[optB88-vdW] AgNi2Sb (space group R-3m), 4.5 GPa: average volume per atom = 15.3 Å³ per atom
[DFT (PBEsol)] BaCaTi2O6 (space group P4/mmm), +6.75% shear strain between [110] and [001]: mean NN distance = 2.070 angstrom, shortest center-to-vertex distance in the O coordination polyhedron = 1.898 angstrom, longest O bond length in the first coordination shell = 2.016 angstrom
[DFT-LDA] ScTaO4 (space group Pc) (remark: doubtful: it includes the strain energy of another functional's geometry): E_f = -3.59 eV atom⁻¹
[DFT (PBEsol)] TaSi4C5 (space group Cm) (remark: doubtful: it includes the strain energy of another functional's geometry): E_f = -0.08 eV atom⁻¹
[DFT (PBE)] MgZn3O4 (space group Pm), +4.5% shear strain between [100] and [001]: calculated energy band gap = 1.28 eV; vs experimental value: MgZn3O4 (alloy, P63mc): band gap = 3.83 eV (film, optical absorption)
[PBEsol+U] Li4TiCO6 (space group C2): calculated energy band gap = 4.19 eV
[PW91] Ba2LaNbO6 (space group C2/m), (001)-plane biaxial strain: -2.4%: calculated energy band gap = 3.05 eV
[DFT (PBEsol)] Sr2HfRuO6 (space group C2/m), (001)-plane biaxial strain: +4.5%: density of electronic states g(E) within roughly 0.2 eV on either side of the Fermi level = 0.276 states/eV per atom, spin polarisation near the Fermi level = -96.05 %, highest spin magnetic moment among all atomic sites = 1.074 Bohr magnetons, strain energy Es = 39.18 meV per atom, average in-plane normal stress (+ tensile, − compressive) = 10.90 GPa
[HSE06@PBE] LaSi2NbO8 (space group I-4m2): calculated energy band gap = 4.35 eV
[DFT (PBEsol)] SnC (space group P6_3mc), ε_[1-100] = +1.5%, uniaxial: lattice parameter a = 3.588 angstrom, c-axis length = 11.59 angstrom, density = 6.786 g cm⁻³, mean NN distance = 2.179 angstrom, shortest center-to-vertex distance in the Sn coordination polyhedron = 2.178 angstrom, longest Sn bond length in the first coordination shell = 2.190 angstrom
[DFT (PBE)] Li4MnCo3O8 (space group R-3m): density = 4.828 g cm⁻³, mean NN distance = 1.986 angstrom, lattice parameter a = 5.722 angstrom, c-axis length = 14.10 angstrom, shortest interatomic distance involving Co = 1.946 angstrom
[hybrid DFT (HSE06)] FeO (space group I-4m2): highest spin magnetic moment among all atomic sites = 3.044 Bohr magnetons; vs experimental value: FeO (Fm-3m): ordered moment = 4.03 μB (for Fe, for the composition Fe₀.₉₉O, at 8 K, by neutron diffraction, on a powder)
[DFT (r2SCAN)] Sc8P3I3 (space group C2/m): average volume per atom = 23.8 Å³ per atom
[LAK] GaAl6PAs6 (space group Imm2) (remark: doubtful): electron effective mass = 0.38 m_0
[GFN1-xTB (tight binding)] HfTi3O8 (space group C222), (100)-plane biaxial strain: -3%: average volume per atom = 10.4 Å³ per atom
[DFT (r2SCAN)] Ba3LuV2O9 (space group P6_3/mmc): total magnetic moment per atom = 0.07 μB/atom